First-principles data

formula; space group; system; experiment; functional; remark; result
Bi1 Sb1 Se2 Te1; -; sheet; -; r2SCAN+D3(BJ); -; "cell length a 4.156 Å; avg. NN distance rNN 2.896 Å; out-of-plane distance between the outermost atoms 7.216 Å"
gallium selenide GaSe; -; sheet, bilayer, parallel stacking, Se above a hollow site; -; DFT (LDA); -; conduction band minimum below the vacuum level 4.4 eV
molybdenum selenide MoSe2; -; sheet, bilayer, one layer rotated by 180°, Se at the hollow site; -; r2SCAN+rVV10; -; conduction band minimum below the vacuum level 4.0 eV
InGaTe2; -; sheet, two layers, turned 180°, Te over Te; -; HSE06@PBE; -; theoretical electronic band gap 1.6 eV
bismuth sulfide Bi2S3; -; sheet, bilayer, parallel stacking, S over S; -; DFT (LDA); -; conduction band minimum below the vacuum level 5.6 eV
GeBi2SeTe3; -; sheet, two layers, turned 180°, Se over Bi; -; r2SCAN+rVV10; doubtful: the gap is so narrow that the bands may be crossed or inverted; theoretical smallest direct gap 0.193 eV
Sb2 Se1 Te2; -; sheet, bilayer, parallel stacking, Te over Te; -; PBE+D3; doubtful; conduction band minimum below the vacuum level 4.9 eV
calcium nitride Ca2N; R-3m; -; -; optB88-vdW; -; average DOS within approximately ±0.4 eV of the Fermi level 0.318 states/eV per atom
Ge2 S4 Se3 Sn2 Te1; P3m1; 4/4 superlattice; -; DFT (LDA); -; average DOS within approximately ±0.4 eV of the Fermi level 0.252 states/eV per atom
ordered W0.5Mo0.5Se2; P-6m2; -; -; PBE+D3(BJ); -; ΔEf -0.6 eV per atom
ordered Ta0.5Nb0.5N; P-3m1; -; -; DFT-PBEsol; -; ΔEf -1.3 eV per atom
Ge1 Pb1 Se2 Te1; -; sheet, bilayer, 180° twist, Se on top of Te; -; DFT (LDA); doubtful; work function 5.9 eV
barium lead tin oxide BaPbSn2O6; P4/mmm; -; -; DFT-r2SCAN; -; "cell length a 4.110 Å; c 8.211 Å; crystallographic density Dx 8.118 g/cm3; avg. NN distance rNN 2.219 Å; Sn–neighbour distance averaged over the 6 closest atoms 2.054 Å"
palladium platinum germanide PdPtGe2; Pmc21; -; -; MACE-MPA-0 (machine-learned potential); -; "Voigt–Reuss–Hill shear modulus 42.24 GPa; VRH Young's modulus 114.2 GPa; ω_max(Γ) of the simulation cell 213.3 cm-1; ν (Hill average) 0.351; longitudinal sound speed in the polycrystalline material 4.069 km/s; polycrystalline transverse sound velocity 1.947 km/s"
Cd1 Hg1 S2 Se2 Zn2; P3m1; 1/1 superlattice; -; PET-OMAD-S (machine-learned potential); -; ΔEf -0.6 eV per atom
rutile VO2; P42/mnm; -; volume 9.77 Å³/atom (diffraction); DFT-r2SCAN; -; V/N 10 Å3/atom
Se1 Te1 W1; -; sheet, bilayer, parallel stacking, Te above a hollow site; -; PW91; -; theoretical smallest direct gap 1.016 eV
strontium titanium ruthenium oxide Sr2TiRuO6; P4/mmm; -; -; SevenNet-0 (machine-learned potential); -; ΔEf -2.5 eV per atom
molybdenum sulfide MoS2; -; sheet, two monolayers stacked with a 180° twist, sulfur above sulfur; -; HSE03; -; conduction band minimum below the vacuum level 4.0 eV
HfZrSn2S6Se2; P3m1; 1 + 1 superlattice; -; rev-vdW-DF2; -; electron effective mass 0.55 m_0
GaInAsSb; R3m; -; -; PET-OMAD-S (machine-learned potential); -; V/N 28 Å3/atom
Hg4 S1 Se2 Te1; P3m1; 1/1 superlattice; -; Stillinger-Weber (force field); -; c44 16.50 GPa
Be2 Ge1 Nb1 Si1 Y1; P-3m1; 2/2 superlattice; -; DFT-PBE; -; V/N 15 Å3/atom
molybdenum telluride MoTe2; -; sheet, two monolayers stacked with a 180° twist, tellurium above tellurium; -; rev-vdW-DF2; -; "cell length a 3.529 Å; avg. NN distance rNN 2.729 Å; out-of-plane distance between the outermost atoms 11.40 Å; center-to-center interlayer distance 7.769 Å"
ordered InP0.5Sb0.5; P-4m2; -; -; DFT-PBE; -; "cell length a 4.450 Å; c 6.308 Å; crystallographic density Dx 5.083 g/cm3; avg. NN distance rNN 2.685 Å; Sb–neighbour distance averaged over the 4 closest atoms 2.822 Å"
Y2Ag2MgSn; P3m1; 1 + 1 superlattice; -; DFT-r2SCAN; -; average DOS within approximately ±0.4 eV of the Fermi level 0.639 states/eV per atom
A15 V3Si; -; -; -; DFT (LDA); doubtful; average DOS within approximately ±0.4 eV of the Fermi level 1.164 states/eV per atom
Ge1 Sb2 Te4; -; sheet; -; DFT-HSE06; doubtful; conduction band minimum below the vacuum level 4.1 eV
Al2 As3 In2 P1; R3m; -; -; DFT-HSE06; -; theoretical electronic band gap 1.3 eV
gallium arsenide GaAs; -; -; microindentation hardness 7.5 GPa, longitudinal speed of sound 5.15 km/s (acoustic velocity for backward Brillouin scattering), transverse speed of sound 3.35 km/s (300 K), Debye temperature 345 K; PET-OMat-S+D3(BJ) (machine-learned potential); -; "calculated Vickers hardness (empirical relation) 5.926 GPa; longitudinal sound speed in the polycrystalline material 4.765 km/s; polycrystalline transverse sound velocity 2.740 km/s; Debye temperature ΘD from the average sound velocity 318.7 K"
ordered In0.5Ga0.5S; -; sheet; -; PBE+D3; doubtful; conduction band minimum below the vacuum level 4.2 eV
intermetallic Mo6IrPt; Pm-3; 1/1 superlattice; -; DFT-PBE; -; V/N 16 Å3/atom